r2SCAN predicts that Rb3SnO3(NH2) (P-1) has a volume per atom of 18.0 Å3/atom. r2SCAN predicts that zinc-blende TiC (F-43m) has a theoretical energy band gap of 0.70 eV. HSE06+D3 gives monoclinic Sb3AsTe6 (P21/m) a theoretical energy band gap of 0.32 eV. r²SCAN+rVV10 predicts that the (010) surface of RbSeS4 (P-1) has a surface energy γ of 0.22 J/m^2. r²SCAN+U gives triclinic Ba7CaTi20O36 (P1) a volume per atom of 12.4 Å3/atom. r²SCAN+rVV10 predicts that carbon in an interstitial position in tetragonal ordered ZnTe0.5Se0.5 (P-4m2) has a binding energy Eb of one inserted C atom of -4.74 eV, an excess volume of the cell with one added C atom over the pristine cell of 13.7 Å³ and a change in total magnetic moment of the cell on adding one C atom of 0.00 μ_B. G0W0 with the Bethe-Salpeter equation (from r²SCAN) predicts that monoclinic Tl4Si5O12 (C2/c) has a theoretical optical bandgap at the G0W0/BSE level of 4.66 eV, a lowest zero-momentum exciton energy EX (G0W0/BSE) of 4.66 eV and a theoretical Eb of the optical-gap exciton of 0.75 eV. LDA predicts that cubic Nb3Te (100) (Pm-3n) has a surface energy γ of 2.14 J/m^2. r2SCAN gives orthorhombic SmNiZn2 (Cmcm) a volume per atom of 17.2 Å3/atom. r2SCAN gives CdZnSn2As4 (I-4) a modulus of rigidity of 30 GPa and a Young modulus of 77 GPa. r²SCAN+rVV10 gives the (110) surface of ZnTe (F-43m) an ionisation energy of 5.39 eV. In experiments on it, the ionisation energy is 5.76 eV ((110) face). r2SCAN predicts that monoclinic RhAs2 (rhodium diarsenide) (P21/c) has a theoretical energy band gap of 0.42 eV. When RhAs2 (P21/c) is measured, the optical gap is 1.15 eV (powder, 298 K, diffuse reflectance). r2SCAN predicts that rhombohedral Ta2Ru3Sn2 (R3m) has a volume per atom of 17.4 Å3/atom. r2SCAN gives pyrochlore gadolinium ruthenate (110) a surface energy γ of 1.41 J/m^2. r2SCAN gives monoclinic YAl3O6 (C2/c) a bulk modulus B0 of 171 GPa. r2SCAN predicts that monoclinic Sc5C (20-1) (C2/m) has a surface energy γ of 1.20 J/m^2.